| Formula | Space group | Case | experiment | Functional | Remark | Result |
|---|---|---|---|---|---|---|
| ScInN2 | R3m | - | - | vdW-DF-C09 | - | hole conductivity effective mass (directional harmonic mean) 0.908 m_e |
| half-Heusler ScPdSb | F-43m | - | - | DFT-PBEsol | - | arithmetic mean of the Voigt and Reuss shear moduli 51.21 GPa; aggregate Young's modulus Y (VRH) 133.2 GPa; C11 164.9 GPa; C12 84.82 GPa; C44 60.39 GPa |
| GaBPSb | P3m1 | at 3 GPa | - | PET-OMAD-S (machine-learned potential) | - | directionally averaged lattice thermal conductivity κ_L at 300 K 53.23 W/(m·K); lattice thermal conductivity perpendicular to the c axis at 300 K 59.63 W/(m·K); lattice thermal conductivity κ_L along c at 300 K 40.41 W/(m·K); isotropic average of the lattice thermal conductivity tensor at 300 K in the absence of isotopic disorder 55.64 W/(m·K) |
| antifluorite disodium telluride | - | at 3 GPa | Na2Te (Fm-3m) at ambient pressure: volume = 32.60 Å³/atom (diffraction) | PET-OMAD-S (machine-learned potential) | - | atomic volume 28.2 Å³/atom |
| TiP (titanium(III) phosphide) | #194 | - | TiP (hexagonal, P63/mmc): formation enthalpy = -283 kJ/mol (298 K) | PET-MAD-S 1.6 (machine-learned potential) | doubtful: it relaxed to a cell whose proportions differ from the given one's by over 8% | formation energy -1.29 eV atom⁻¹ |
| La4P3Se | #221 | - | - | DFT-PBEsol | - | near-Fermi-level density of states (DOS, window half-width ≈ 0.4 eV) 0.267 states/eV per atom; arithmetic mean of the Voigt and Reuss shear moduli 46.38 GPa; aggregate Young's modulus Y (VRH) 116.7 GPa; frequency of the highest optical mode at Γ in the computed cell 225.6 cm⁻¹; energy relative to the composition-weighted average of LaSe and LaP in their Fm-3m forms -48.32 meV per atom; VRH Poisson's ratio 0.258 |
| fluorite CdF2 | Fm-3m | - | highest zone-centre phonon = 315 cm⁻¹ (300 K, Raman scattering) | PET-OMAD-S (machine-learned potential) | without LO-TO splitting | highest Γ-point phonon frequency 301 cm⁻¹ |
| hcp La | P63/mmc | at 2 GPa | La (Fm-3m) at ambient pressure: volume = 37.13 Å³/atom (diffraction) | DFT-PBE | - | atomic volume 35.2 Å³/atom |
| Al2NP | #115 | - | - | DFT (LDA) | - | lowest zone-center optical phonon frequency (negative if imaginary) 214.0 cm⁻¹ |
| PdSiTi | #129 | - | - | MACE-MPA-0 (machine-learned potential) | - | compression modulus 129 GPa |
| Al2As3In | #119 | on the lattice of GaAl2As3 | - | DFT-HSE06 | - | theoretical bandgap energy 1.98 eV |
| As2BaPb2 | #164 | on the lattice of BaCd2As2 | - | DFT-PBE | - | near-Fermi-level density of states (DOS, window half-width ≈ 0.2 eV) 0.239 states/eV per atom |
| InSc2 | #194 | - | - | DFT-PBEsol | - | atomic volume 22.3 Å³/atom |
| CNTaZr | #123 | - | - | DFT-PBE | - | formation energy -1.02 eV atom⁻¹ |
| V2CN | P3m1 | on the lattice of Nb2CN | - | vdW-DF2 | - | near-Fermi-level density of states (DOS, window half-width ≈ 0.2 eV) 0.940 states/eV per atom; Fermi-surface average of v_F 1.214 10⁵ m/s; spin polarization near E_F 98.22 %; maximum spin magnetic moment on a single atom 1.984 Bohr magnetons |
| BNbV | #156 | - | - | DFT-PBEsol | doubtful: the cell is unstable against strain in DFT | C11 343.4 GPa; C12 136.3 GPa; C13 108.9 GPa; C33 308.1 GPa; C44 7.33 GPa |
| BeS2Zn | #160 | - | - | PET-OMAD-S (machine-learned potential) | - | arithmetic mean of the Voigt and Reuss shear moduli 44.05 GPa; aggregate Young's modulus Y (VRH) 112.4 GPa; C11 145.6 GPa; C12 53.19 GPa; C13 45.20 GPa; C33 174.4 GPa |
| K2Se | Fm-3m | on the lattice of K2S | - | GLLB-SC | - | theoretical smallest direct gap 5.939 eV |
| CaCuS2 | P4/mmm | - | - | DFT-PBEsol | - | formation energy -1.05 eV atom⁻¹ |
| GaAl2N3 | I4/mmm | +1% uniaxial strain along [100] | - | DFT-PBEsol | - | atomic volume 8.7 Å³/atom |
| AlGaNP | #25 | - | - | PET-MAD-S 1.6 (machine-learned potential) | - | compression modulus 124 GPa |
| Al2TaTi | #123 | - | - | DFT-PBEsol | - | (ρλ)_ab 9.803 10⁻¹⁶ Ω m²; c-axis resistivity scaling figure of merit (ρ_0λ) 10.33 10⁻¹⁶ Ω m²; VRH Poisson's ratio 0.287; polycrystalline longitudinal sound velocity 5.687 km/s; aggregate shear-wave velocity V_S 3.107 km/s; Debye temperature from elastic constants 408.8 K |
| ZnGeN2 (zinc germanium dinitride) | #166 | +2.4% biaxial strain in the (0001) plane, other dimensions held | unstrained ZnGeN2 (Pna21): band gap = 3.2 eV (powder, diffuse reflectance at room temperature) | HSE06@PBE | - | theoretical bandgap energy 1.56 eV |
| β-molybdenum monoboride | - | - | - | PET-OMAD-S (machine-learned potential) | - | lowest zone-center optical phonon frequency (negative if imaginary) 214.9 cm⁻¹ |